DFT results

According to DFT (PBEsol), the (101̄1) facet of Fe₃Ga₂ in #166 (4.2 Å film) has a net magnetic moment μ of 1.26 μ_B/atom.
According to r2SCAN+rVV10, a neutral Cd vacancy (site 3 of 3) in CdSnO2 in Pm (24-atom cell) has a calculated widest band gap in the vicinity of the Fermi level of 0.688 eV and a calculated highest occupied to lowest unoccupied eigenvalue gap of 0.688 eV.
According to PET-OMat-S+D3(BJ) (machine-learned potential), BeCdSn₂As₄ in #82 has a lowest optical phonon frequency at Γ (imaginary shown as negative) of 50.95 cm^-1.
When undoped YTaO4 (C2/c) is measured, the band gap is 5.0 eV (transmittance). At the hybrid DFT (HSE06) level, a Ga dopant on a Ta site in M-YTaO₄ (1 in 4) shows a calculated widest band gap in the vicinity of the Fermi level of 3.920 eV, a calculated highest occupied to lowest unoccupied eigenvalue gap of 1.841 eV, a total spin moment m_s of the cell of 2 Bohr magnetons and a maximum local spin moment of 0.758 Bohr magnetons.
According to DFT (PBEsol), the (110) facet of NiSbAs in #31 (8.9 Å film) has an electronic DOS in a window of about ±0.2 eV centered on the Fermi energy of 0.228 states/eV per atom.
At the DFT (r2SCAN) level, a neutral H interstitial in Ta₄CN in #12 (36-atom cell, from the pure elements) shows a defect formation enthalpy ΔH_f of 0.14 eV.
In the lab, Ga0.5In0.5Sb (alloy, F-43m) shows an electron mass of 0.058 m_e (polycrystal, 5.7e+18 carriers per cm³, 300 K, n-type). At the hybrid DFT (HSE06) level, InGaSb2 in Pmc21 shows a CBM effective mass of 0.03 mₑ.
At the DFT (r2SCAN) level, Mg2Zn5Hg3S6Se4 in C2 shows a CBM effective mass of 0.15 mₑ.